Simulation summary

- hexagonal CoCu$_2$ (No. 189), constrained to the CoAl$_2$ lattice: DFT-HSE06 theoretical E$_g$ 0.00 eV
- tetragonal SiO$_2$ (No. 122): r2SCAN+D3(BJ)-ATM theoretical E$_g$ 6.65 eV [experimental value: SiO2 (phase not stated): band gap = 9.0 eV (300 K)]
- tetragonal Ca$_3$Cu$_2$Ga (No. 123): DFT-HSE06 theoretical E$_g$ 0.00 eV
- orthorhombic NaHClF (No. 31): GW (G0W0@r2SCAN) theoretical E$_g$ 8.58 eV
- monoclinic BiSb$_3$Se$_6$ (No. 6): SCAN+rVV10 theoretical E$_g$ 0.15 eV
- SrHfNb2O8 (P-3m1): DFT-HSE06 theoretical E$_g$ 5.85 eV
- monoclinic MnAu$_4$ (No. 12): HISS (remark: not the ground state) theoretical E$_g$ 0.00 eV
- tetragonal Sr$_2$AuSb (No. 123): HISS+SOC theoretical E$_g$ 0.00 eV
- cubic La$_4$O (No. 221), (110)-plane biaxial strain: -2.4%, cell clamped out of plane: TM theoretical E$_g$ 0.00 eV
- orthorhombic SrAg$_2$SnGe (No. 44): HISS theoretical E$_g$ 0.00 eV
- trigonal SnGeSi$_4$ (No. 156), under 8 GPa pressure: PBE0 theoretical E$_g$ 1.14 eV
- Zn4VPN6 (Cm): TASK theoretical E$_g$ 1.81 eV
- hexagonal HfCu$_2$Al (No. 194): DFT-HSE06 theoretical E$_g$ 0.00 eV
- orthorhombic WTaRuNi (No. 47): WC theoretical E$_g$ 0.00 eV
- rhombohedral ordered In$_{0.4}$Sc$_{0.4}$Al$_{0.2}$N (No. 160), constrained to the Y$_2$Sc$_2$AlN$_5$ lattice: DFT-r2SCAN theoretical E$_g$ 1.43 eV
- Ga2SeS (R3m), -1% uniaxial strain along [1-100]: HSE06+D3(BJ) theoretical E$_g$ 1.82 eV
- Cs2RbMg3H9 (R-3m): DFT-HSE06 theoretical E$_g$ 3.81 eV
- monoclinic ordered Sn$_{0.25}$Ge$_{0.25}$Si$_{0.5}$O$_2$ (No. 12): v2-sregTM theoretical E$_g$ 3.05 eV
- monoclinic LiNb$_3$O$_8$ (No. 8): DD-r2SCANH theoretical E$_g$ 4.63 eV [experimental value: LiNb3O8 (P21/c): band gap = 3.71 eV (powder, diffuse reflectance)]
- rhombohedral Ru$_2$AlCu (No. 166): DFT-HSE06 theoretical E$_g$ 0.00 eV
- orthorhombic TeSe$_3$O$_8$ (No. 40), ε_[010] = -1%, uniaxial: DFT (LDA) theoretical E$_g$ 2.93 eV
- tetragonal HfTaNb (No. 107): DFT-HSE06 theoretical E$_g$ 0.00 eV
- tetragonal RbCaH$_2$F (No. 123): DFT-HSE06 theoretical E$_g$ 4.24 eV
- rhombohedral MgSnF$_6$ (No. 148): DFT-HSE06 theoretical E$_g$ 5.93 eV
- tetragonal BeMgCd$_2$Te$_4$ (No. 111): DFT-HSE06 theoretical E$_g$ 2.34 eV
- orthorhombic ordered InTe$_{0.5}$S$_{0.5}$ (No. 31), ε_[001] = +2.4%, uniaxial: DFT-r2SCAN (remark: doubtful: the k-points may have missed a band edge, or a crossing of bands) theoretical E$_g$ 0.68 eV
- rhombohedral ordered HfSi$_{1.5}$Ge$_{0.5}$C$_2$ (No. 160), under 6 GPa pressure: DFT-HSE06 theoretical E$_g$ 0.00 eV
- Sn3GeO8 (P-4m2), at 10 GPa: DFT-PBEsol theoretical E$_g$ 1.41 eV
- Cu2ScAlS4 (I-42m): WC theoretical E$_g$ 1.43 eV
- W2Nb2Te5Se3 (Pm): DFT-HSE06 theoretical E$_g$ 0.00 eV
- Pb2PtS6 (C2/m): r2SCAN+rVV10 theoretical E$_g$ 0.41 eV
- tetragonal GeO$_2$, [001]–[110] shear strain: +4.5%: SOGGA11 theoretical E$_g$ 2.14 eV [experimental value: unstrained GeO2 (rutile, P42/mnm): band gap = 4.68 eV]